Calculated properties

formula, space group, case, functional, remark, result, experiment
W3MoO12, No. 25, +1.5% biaxial strain in the (100) plane, HSE06@PBE, -, theoretical smallest direct gap 1.983 eV, -
Fe2Pt3Co3, No. 99, -, SevenNet-l3i5 (machine-learned potential), -, elastic stiffness constant C44 101.5 GPa; Poisson's ratio from the Hill-averaged bulk and shear moduli 0.344; polycrystalline P-wave velocity 4.772 km s⁻¹; transverse elastic wave velocity in the polycrystal 2.325 km s⁻¹; θD^el 332.8 K, -
YNbO4, P-4m2, -, SevenNet-l3i5 (machine-learned potential), -, E_f -2.85 eV atom⁻¹, -
Mg2ZnS2Se, No. 8, -, PET-MAD-S 1.6 (machine-learned potential), without LO-TO splitting, highest Γ-point phonon frequency 352 cm⁻¹, -
ReMn3Ru2Si3, Amm2, -, GGA-PBE, -, cell length a 3.117 Å; lattice constant b 11.66 Å; cell parameter along the c axis 6.693 Å, -
baddeleyite-type TiO2, P21/c, -, GGA-PBEsol, -, theoretical bandgap energy 2.28 eV, "TiO2 (anatase, I41/amd): band gap 3.2 eV (bulk value)"
InGaSb2, No. 156, at 1.5 GPa, GGA-PBEsol, -, theoretical bandgap energy 0.00 eV, "Ga0.5In0.5Sb (alloy, F-43m) at ambient pressure: band gap 0.34 eV"
CdIn2Se4, P-42m, +2.25% shear strain between [110] and [001], GGA-PBEsol, without LO-TO splitting, highest Γ-point phonon frequency 210 cm⁻¹, -
Al6SiGe, No. 187, -, PBE+D3(BJ), "doubtful: the k-mesh, or the interpolation on it, may be too coarse", DOS within ~0.2 eV of EF 0.459 states/eV per atom, -
Ba2TiSnO6, No. 25, at 9 GPa, GGA-PBE, -, longest Sn–X distance (X = first-shell neighbor) 2.082 Å; relative volume variation -5.967 %, -
hcp cobalt, No. 194, -, GGA-PBE, -, total magnetic moment per atom 1.63 μB/atom, saturation moment per atom 1.72 μB (from saturation magnetisation)
NbMoS4, No. 6, -, LAK, doubtful: it includes the strain energy of another functional's geometry, E_f -1.03 eV atom⁻¹, -
yttrium hafnate, No. 12, -, GGA-PBEsol, -, θD^el 296.3 K, -
La2ScAlO6, No. 123, -, rSCAN, -, theoretical smallest direct gap 3.413 eV, -
dreyerite (bismuth vanadate), -, -1.2% biaxial strain in the (001) plane, GGA-PBE, -, cell length a 7.305 Å; cell parameter along the c axis 6.528 Å; calculated density 6.176 g/cc; ⟨dNN⟩ 1.836 Å; minimum first-shell coordination distance d_min of Bi 2.383 Å; longest Bi–X distance (X = first-shell neighbor) 2.537 Å, "unstrained BiVO4 (I41/amd): a = 7.307, c = 6.466 Å; unstrained BiVO4 (dreyerite, I41/amd): density 6.25 g/cm³ (X-ray)"
VPt2Se4Te2, No. 12, +0.8% uniaxial strain along [010], PBE+D3(BJ), -, cell length a 6.618 Å; lattice constant b 11.28 Å; cell parameter along the c axis 5.228 Å; calculated density 8.626 g/cc; ⟨dNN⟩ 2.555 Å; minimum first-shell coordination distance d_min of Se 2.518 Å, -